Simulation summary

Crystal; Space group; Case; expt.; Functional; Remark; Result
Y2NiIn8; P4/mmm, no. 123; -; -; r²SCAN; -; net spin moment 0.00 μ_B/atom
BaTa8O14; Pbam, no. 55; -; -; strained cells' stresses (r2SCAN); -; longitudinal modulus used as AMSET input 370 GPa
Ba3Ru2O9; R-3m, no. 166; wavelength: 633, thickness: 10; -; r2SCAN, from the optical spectrum; -; intraband plasma frequency 0.90 eV
Bi3O2S3; I4/mmm, no. 139; -; -; HSEsol; -; enthalpy of formation -0.72 eV/atom
D019 Fe3Sn; P63/mmc, no. 194; -; -; r²SCAN; -; calculated band gap 0.00 eV
MnOs3; P63/mmc; -; -; r²SCAN; -; "maximum local magnetic moment 2.69 μ_B; spontaneous magnetization 0.24 T; magnitude of the spin polarization at the Fermi level 37 %; energy of the lowest non-ferromagnetic order relative to the ferromagnetic state 39 meV per magnetic atom"
Y5GaS4; I4/m; element: Y; -; r2SCAN, harmonic; -; "lowest zone-center optical phonon frequency from r2SCAN (imaginary modes shown as negative) 106 cm-1; r2SCAN wavenumber of the highest optical mode at Γ excluding the non-analytical term 267 cm-1; r2SCAN frequency of the softest cell-doubling mode (imaginary shown as negative) 66 cm-1; largest-magnitude imaginary frequency in the r2SCAN phonon spectrum (shown as negative, 0 if none) 0 cm-1; upper limit of the r2SCAN phonon spectrum 278 cm-1; avg. phonon freq. (DFT, r2SCAN) 186 cm-1"
(10-2)-oriented Y2OS2 surface; P21/c, no. 14; -; -; r²SCAN; -; ionization energy 5.87 eV
BaRhPb; Pnma; -; -; r2SCAN+rVV10; -; enthalpy of formation -0.45 eV/atom
YRh; Cmcm; -; YRh (Pm-3m): volume 19.77 Å³/atom (diffraction); r2SCAN+rVV10; -; cell volume per atom 20.8 A^3/atom
Gd3InO6; Ia-3, no. 206; -; -; r²SCAN; -; "mass density 7.50 g/cm^3; energy relative to competing phases 43 meV per atom; crystal binding energy relative to isolated atoms 6.36 eV/atom"
Fe2Co3Ga; P-3m1; -; -; r²SCAN; -; bulk modulus B0 208 GPa
Ta5Sb4; I4/m; -; -; r²SCAN; -; bulk modulus B0 111 GPa
Sr3MgSi2O8; C2/c, no. 15; -; -; r2SCAN, Reuss's bound at 300 K; -; BR (300 K, r2SCAN) 103.3 GPa
Ag2TeO3; P21/c, no. 14; -; -; HSEsol; -; net spin moment 0.00 μ_B/atom
(101)-oriented AgZn2InSe4 surface; I-42m, no. 121; -; -; r²SCAN; -; γ_surf 0.42 J/m²
Cs2WO4; Pnma, no. 62; -; -; DD-RSH-CAM with spin-orbit coupling; -; calculated band gap 8.87 eV
As2Te2Se; R-3m, no. 166; -; -; an optimally tuned hybrid (PBE-based); -; "tuned SR EXX fraction 16.1 %; Wannier spread Ω of the orbital used for tuning 5.05 Å²"
KZn2(BO3)Cl2; R32; -; -; HSE06, on the structure from r2SCAN; -; ion-clamped dielectric constant from the HSE06 hybrid functional 2.33
InSeCl; P21/c; -; InSeCl (CdCl2 type, R-3m): density 4.52 g/cm³ (experimental density, not X-ray); HSE06+D3; -; "calculated direct band gap 2.95 eV; mass density 4.97 g/cm^3; energy relative to competing phases -15 meV per atom"
In3MoO7; P21; -; -; r2SCAN+U; the magnetic order is undecided; net spin moment 0.09 μ_B/atom
Y2Pt3Cu; P63/mmc, no. 194; -; -; r²SCAN; -; "√⟨v_F²⟩ 4.36 10⁵ m/s; ωp,a 2.74 eV; plasma frequency along the b axis 2.74 eV; c-axis plasma energy ħω_p 4.13 eV"
cubic CaZrF6; -; -; -; a thermal average over PBEsol's bands (fitted to HSE06's, with spin-orbit coupling); -; m*h,cond (HSE06 bands) 5.751 m_0
M-GdNbO4; -; -; -; Boltzmann equation in r2SCAN; -; "fraction of the phonon thermal conductivity carried by interband tunneling at 300 K (r2SCAN BTE) 8.21 %; mean phonon Γ/ω at 300 K (r2SCAN BTE) 2.42 %"